Simulation summary

| compound | symmetry | case | functional | remark | result | experiment |
|---|---|---|---|---|---|---|
| SnGe5Si2 | R3m | - | GFN1-xTB (tight binding) | - | average DOS within approximately ±0.2 eV of the Fermi level 0.052 states/eV per atom | - |
| Mo2WRu3Ni6 | C2/m | -2.4% biaxial strain in the (001) plane | DFT-PBEsol | without LO-TO splitting | ω_max(Γ) 289 cm-1 | - |
| AuBO2 | I-42d | - | DFT-r2SCAN | - | volume 9.5 A^3/atom | - |
| TaCu2Al | P4/mmm | - | SevenNet-l3i5 (machine-learned potential) | without LO-TO splitting | ω_max(Γ) 298 cm-1 | - |
| Co3Si | Fm-3m | - | DFT-r2SCAN | - | net spin moment 1.06 μB per atom | - |
| HfZrO4 | I41/a | - | DFT-PBEsol | - | compression modulus 197 GPa | - |
| AlZnCuIr | I-4m2 | on the lattice of IrCuZnGa | DFT-PBEsol | - | average DOS within approximately ±0.2 eV of the Fermi level 0.304 states/eV per atom; mean Fermi velocity ⟨v_F⟩ 7.199 10⁵ m/s | - |
| Si4C3Ge | I-42m | -0.5% uniaxial strain along [110] | DFT-HSE06 | - | calculated minimum direct band gap 0.785 eV; E_strain 0.353 meV/atom; uniaxial stress σ (positive in tension) -1.772 GPa | - |
| CaN6 | P21/m | - | DFT-PBEsol | doubtful | directionally averaged hole effective mass (harmonic mean) 3.116 m_0 | - |
| InLuS2 | P63/mmc | - | MACE-MPA-0 (machine-learned potential) | - | minimum optical phonon frequency ω_min at the Γ point (imaginary modes negative) 31.74 cm-1 | - |
| MoWSnS6 | Cm | -1% uniaxial strain along [010] | SCAN+rVV10 | - | volume 19.6 A^3/atom | - |
| Y3Ru2Cu | P4/mmm | - | r2SCAN+rVV10 | - | volume 19.8 A^3/atom | - |
| W8NbMo | P-1 | -1.5% biaxial strain in the (001) plane | DFT-r2SCAN | - | cell parameter a 5.193 Å; lattice parameter b 5.194 Å; c lattice constant 6.398 Å; mass per unit volume 17.47 g/cc; nearest-neighbor distance averaged over all atoms 2.709 Å; shortest Nb–neighbor distance in the first coordination shell 2.721 Å | - |
| NaICl2 | P63/mmc | - | DFT-r2SCAN | - | calculated energy band gap 1.58 eV | - |
| NbSnHf2Se8 | P3m1 | - | r2SCAN+rVV10 | - | mass per unit volume 6.723 g/cc; nearest-neighbor distance averaged over all atoms 2.662 Å; cell parameter a 3.712 Å; c lattice constant 24.85 Å; avg. NN distance at the Nb site (6 neighbors) 2.646 Å | - |
| FeCoSb | P4/nmm | - | DFT-r2SCAN | doubtful: two programs disagree under PBEsol | mass per unit volume 8.306 g/cc; cell parameter a 3.901 Å; c lattice constant 6.215 Å; avg. NN distance at the Co site (9 neighbors) 2.646 Å | - |
| InNdOSe2 | P4/nmm | at 1.5 GPa | DFT-r2SCAN | - | average DOS within approximately ±0.2 eV of the Fermi level 0.895 states/eV per atom; spin polarization around the Fermi energy 97.03 %; maximum spin magnetic moment on a single atom 2.721 Bohr magnetons | - |
| Ga2Cu3ScO6 | P-3m1 | - | DFT-PBEsol | - | calculated minimum direct band gap 1.512 eV | - |
| MgMn2Se2Te | Imm2 | - | PET-OMat-S (machine-learned potential) | not the ground state | compression modulus 44 GPa | - |
| HgMg6O7 | I4/mmm | - | DFT (LDA) | - | average DOS within approximately ±0.4 eV of the Fermi level 0.026 states/eV per atom | - |
| TeAsCl | P63mc | -1.2% uniaxial strain along [1-100] | PET-MAD-S 1.6+D3(BJ) (machine-learned potential) | - | volume 26.6 A^3/atom | - |
| HfGa2ZnN4 | I-42m | - | G0W0+BSE | - | refractive index at 589 nm including excitonic effects 2.480 | - |
| Y2AlSi2 | Immm | - | vdW-DF3-opt1 | - | volume 20.0 A^3/atom | volume 20.17 Å³/atom (diffraction) |
| TaRhBa2O6 | Fm-3m | - | DFT-PBEsol | - | volume 13.0 A^3/atom | - |